MAX-phase Mo₂GaC, -3.6% biaxial strain in the (11-20) plane, other dimensions held by r2SCAN => average nearest-neighbor distance ⟨d_NN⟩ 2.211 Å, distance from gallium to the closest atom in its first coordination shell 2.642 Å, longest Ga–X distance (X = first-shell neighbor) 3.063 Å
Hf1 N3 Zr2 [P-3m1, No. 164] by PBEsol => volume 11.6 Å³ per atom
ordered Ga₀.₇₅Al₀.₂₅N [P3m1, No. 156] by PBEsol => volume 11.1 Å³ per atom
ZnSiO3 [Ibam] by PBEsol => electron effective mass 0.46 m₀
Fe3Co5B4 [Amm2] by PBE => lattice parameter along the a axis 7.153 Å, cell length b 4.213 Å, cell length c 7.021 Å, D_calc 7.933 g/cc, average nearest-neighbor distance ⟨d_NN⟩ 2.100 Å, distance from iron to the closest atom in its first coordination shell 2.145 Å
Mo1 S3 Se1 W1 [P3m1, No. 156], -1% biaxial strain in the (0001) plane by PBE+D3(BJ) => calculated E_g 0.77 eV
Fe1 Mn1 Pd1 [Cm, No. 8] by PBE => formation energy from the elements 0.08 eV/atom
As6 Ga7 P1 [R3, No. 146] by PBEsol => calculated E_g 0.61 eV
Cu3 Pt1 [Pm-3m, No. 221] by LDA (remark: without LO-TO splitting) => top zone-centre optical mode 257 cm⁻¹
Pd1 Pt2 Te3 [Cmc2₁, No. 36], -1% biaxial strain in the (001) plane by PBE (remark: doubtful) => strain energy 2.538 meV atom⁻¹
Ag2 Pb1 Te4 Zr1 [Cmm2, No. 35] by HSE06 => calculated E_g 1.52 eV
SiGe [R-3m] by HSE06@PBE => calculated direct gap E_g,dir 0.980 eV
Mg2CdZnSe4 [Pm] by PBE => volume 26.8 Å³ per atom
Ge2 N4 Si1 [Cc, No. 9], -1% biaxial strain in the (001) plane by PBE+D3(BJ) => electron effective mass 0.30 m₀
Ta2 W1 [Fmmm, No. 69], -0.75% uniaxial strain along [100] by PBEsol => mean density of states in a window of roughly ±0.2 eV centred on E_F 0.908 states/eV per atom, mean magnitude of the group velocity on the Fermi surface 5.688 10⁵ m/s, strain energy 0.732 meV atom⁻¹, uniaxial stress (tension positive) -1.553 GPa
Pd2Ni3 [R-3m] by EAM (force field) (remark: without LO-TO splitting) => top zone-centre optical mode 270 cm⁻¹
Mn1 S1 [R-3m, No. 166], +1.6% uniaxial strain along [0001], other dimensions held by PBE => largest atomic spin magnetic moment 4.058 Bohr magnetons, strain energy 1.283 meV atom⁻¹, uniaxial stress (tension positive) 2.000 GPa [expt.: unstrained Mn1 S1 (Fm-3m): ordered moment 4.54 μB (powder, for Mn, 4.2 K, neutron diffraction)]
MgZnO2 [P3m1], -2.25% biaxial strain in the (0001) plane, other dimensions held by PBEsol (remark: without LO-TO splitting) => top zone-centre optical mode 580 cm⁻¹
K1 Pb2 Sc1 Se6 [Amm2, No. 38] by r2SCAN+rVV10 => mean density of states in a window of roughly ±0.2 eV centred on E_F 0.170 states/eV per atom
In2AlPSb2 [I-4m2] by PBEsol => calculated E_g 0.20 eV
β-WB, -1.5% uniaxial strain along [001] by PBE => mean density of states in a window of roughly ±0.2 eV centred on E_F 0.421 states/eV per atom, mean magnitude of the group velocity on the Fermi surface 6.517 10⁵ m/s, strain energy 2.920 meV atom⁻¹, uniaxial stress (tension positive) -5.902 GPa
ordered Hf₀.₂₅Ti₀.₇₅O₂ [Cm, No. 8], -1.2% biaxial strain in the (001) plane by GFN1-xTB (tight binding) (remark: doubtful) => electron effective mass 2.70 m₀
Cu1 La2 S4 [I4/mmm, No. 139] by PBE (remark: doubtful: it includes the strain energy of another functional's geometry) => formation energy from the elements -1.54 eV/atom
O4 S2 Sn2 Ti1 Zr1 [I4mm, No. 107] by PBE => calculated E_g 0.48 eV
L10 NiFe by vdW-DF-C09 => calculated E_g 0.00 eV
Al1 As4 Ga1 In2 [P3m1, No. 156], at 6 GPa by PBEsol => electron effective mass 0.05 m₀
Al7 Co1 [Pmmm, No. 47] by MACE-MPA-0 (machine-learned potential) => formation energy from the elements -0.10 eV/atom
MgHgSeTe [R3m] by LDA => volume 29.4 Å³ per atom
Fe1 O2 Zn1 [P4/mmm, No. 123] by PBE => density of states at the Fermi level 0.604 states/eV per atom, mean magnitude of the group velocity on the Fermi surface 2.127 10⁵ m/s, electron spin polarization in an energy window around E_F -96.12 %, largest atomic spin magnetic moment 3.569 Bohr magnetons
Al8 C3 N4 [R-3m, No. 166], at 2.5 GPa by PBEsol => relative change in volume ΔV/V_0 -1.361 %
Bi1 Sb1 Se2 Te1, 2D sheet, +2% uniaxial strain along a shortest lattice vector by PBE+D3(BJ) => CBM depth below vacuum 4.76 eV
Ge1 Mg4 O8 Zr1 [C2/m, No. 12] by PBEsol => mean bond length between the Ge site and its 6 nearest neighbours 1.953 Å